When HfTi2Cr2N5 [R3m] (R3m order with 20% unlike pairs) is calculated with r2SCAN meta-GGA, the volume is 10 Å³/atom. When trigonal TaNbW2Co8 [P3m1, no. 156] (uniaxial strain ε = -1.5% along [1-100]) is calculated with PET-OMat-S (machine-learned potential), the volume is 12 Å³/atom. When Sc2Se3 [Fddd] (+1.5% uniaxial strain along [001]) is calculated with r2SCAN meta-GGA, the volume is 25 Å³/atom. When tetragonal TiS2 [P42/nmc, no. 137] is calculated with r²SCAN+D3(BJ), the volume is 24 Å³/atom. When TiS2 (C2/m) is measured, the volume is 39.12 Å³/atom (diffraction). When NiAs-type BaO [P63/mmc] (-3% biaxial strain in the (10-10) plane) is calculated with PET-MAD-S 1.6 (machine-learned potential), the volume is 20 Å³/atom. When monoclinic Co3NiGe4 [C2/m, no. 12] is calculated with SevenNet-0 (machine-learned potential), the volume is 13 Å³/atom. When monoclinic Be2F3I [Cm, no. 8] (uniaxial strain ε = +1.5% along [010]) is calculated with rev-vdW-DF2, the volume is 19 Å³/atom. We ran DFT (PBEsol) on SnGeSi8 [Imm2] (+1% uniaxial strain along [001]) and found that its volume is 22 Å³/atom.